Computed values

HSE06@PBE run on Cs2SnICl5 (space group #107), +3% equibiaxial strain in (100), other strain components zero finished: calculated smallest direct gap = 2.783 eV
DFT-LDA run on Pd4GeSn (space group #187) finished: density of states within about 0.2 eV of the Fermi level = 0.480 states/eV per atom
GFN1-xTB (tight binding) run on InGa3N4 (space group P3m1) finished: volume = 14 Å³/atom
PBEsol+D3(BJ) run on CdZnTe2 (space group P-4m2), +1.6% uniaxial strain along [001] finished: mean electron effective mass = 0.08 m_e
GW (G0W0@PBE) run on Ge3Si5 (space group #35), at a pressure of 4 GPa finished: calculated smallest direct gap = 0.746 eV
PET-MAD-S 1.6+D3(BJ) (machine-learned potential) run on ScBi2SbTe6 (space group R3m), -1.2% biaxial strain in the (0001) plane finished: volume = 33 Å³/atom
DFT (PBEsol) run on gallium aluminum phosphide (Ga4AlP5) (space group #160) finished: hole mass (harmonic mean over directions) = 0.231 m_e, shear modulus (Hill average) = 51.63 GPa, Young's modulus (Hill average) = 128.9 GPa, elastic constant C11 = 163.6 GPa, elastic constant C12 = 51.33 GPa
r2SCAN meta-GGA run on lead hafnium tin oxide (Pb2HfSnO6) (space group #99), P4mm atomic arrangement with 33% mixed pairs finished: energy relative to the I4mm order = 8.069 meV/atom
PET-OMat-S (machine-learned potential) run on KBe2BO3F2 (space group #167), +2.4% strain applied along the [0001] axis finished: energy relative to the unstrained cell = 0.625 meV/atom, uniaxial stress, positive in tension = 0.685 GPa
DFT (PBE) run on KAuSeO6 (space group #149), at a pressure of 12 GPa finished: density = 5.863 g/cm³, mean distance to the nearest neighbour = 1.904 Å
DFT-LDA run on titanium silicide (TiSi) (space group #65), -1% strain applied along the [001] axis finished: density of states within about 0.2 eV of the Fermi level = 0.528 states/eV per atom, energy relative to the unstrained cell = 0.934 meV/atom, uniaxial stress, positive in tension = -1.973 GPa
MACE-MPA-0 (machine-learned potential) run on Zn4SnSiO8 (space group #82) finished: lowest optical phonon at the zone centre (negative if imaginary) = 79.67 cm⁻¹
DFT (PBEsol) run on hafnium titanium nitride (HfTi5N6) (space group #10) finished: shortest distance from Hf to its first shell of neighbours = 2.169 Å, longest distance from Hf to its first shell of neighbours = 2.174 Å
DFT-LDA run on HgF2 (space group Fm-3m), at 2.5 GPa finished: hole mass (harmonic mean over directions) = 2.184 m_e
DFT (PBE) run on potassium lanthanum titanium oxide (K2La2Ti3O10) (space group #139), (110) plane strained biaxially by -0.8% finished: volume = 13 Å³/atom
DFT (PBEsol) run on NaSi2N3 (space group #36) finished: calculated smallest direct gap = 4.303 eV
DFT (PBEsol) run on AlGaPAs (space group Cm) finished: calculated smallest direct gap = 1.483 eV
DFT (PBEsol) run on Zn3In2Si3N8 (space group #6), uniaxial [100] strain of -1.5%, laterally clamped finished: calculated band gap = 0.7 eV
DFT (PBE) run on zirconium hafnium titanium sulfide (ZrHf2TiS8) (space group #21), +3% strain applied along the [001] axis finished: energy relative to the unstrained cell = 5.192 meV/atom, uniaxial stress, positive in tension = 2.437 GPa
DFT-LDA run on tantalum phosphide (TaP) (space group #187) (remark: without LO-TO splitting) finished: highest zone-center phonon frequency = 372 cm-1; vs experiment: TaP (I41md): highest zone-centre phonon 411 cm⁻¹ (single crystal, Raman at room temperature)
SevenNet-0 (machine-learned potential) run on GaB4P4As (space group R3m) finished: formation energy = -0.2 eV/atom
r2SCAN meta-GGA run on intermetallic Mo4IrPt2Ag (space group #25), (001) plane strained biaxially by +1.5% finished: density of states within about 0.2 eV of the Fermi level = 0.667 states/eV per atom, energy relative to the unstrained cell = 11.19 meV/atom, mean in-plane stress, positive in tension = 7.690 GPa
HSE03 run on LuGdO3 (space group P3m1) finished: net magnetic moment = 1.4 μB/atom
r²SCAN+D3(BJ) run on tin zinc oxide (Sn2ZnO3) (space group #35), at a pressure of 9 GPa finished: longest distance from Sn to its first shell of neighbours = 2.161 Å, change in volume = -16.47 %
DFT (PBE) run on intermetallic Ag2PdSn (space group #6) finished: volume = 18 Å³/atom
r2SCAN meta-GGA run on intermetallic Ru3Rh2Al5 (space group #123) (remark: doubtful: the k-mesh, or the interpolation on it, may be too coarse) finished: density of states at the Fermi level = 0.531 states/eV per atom
MACE-MPA-0 (machine-learned potential) run on intermetallic V6PtPd (space group #123), (001) plane strained biaxially by -0.5% finished: volume = 14 Å³/atom
DFT (PBE) run on intermetallic PtFeCo3Ni3 (space group #99) finished: net magnetic moment = 1.3 μB/atom
HSE06 hybrid DFT run on 2H-SiC, from an initial WZ structure finished: calculated band gap = 3.2 eV; vs experiment: band gap 3.2 eV (2H)
PET-MAD-S 1.6 (machine-learned potential) run on Sb2S2Te (space group #139) finished: volume = 26 Å³/atom
HSE06 hybrid DFT run on In2CS (space group #156), +2% equibiaxial strain in (0001), other strain components zero finished: calculated band gap = 0.4 eV
DFT (PBE) run on MgBeS4 (space group P21/c) finished: calculated band gap = 2.0 eV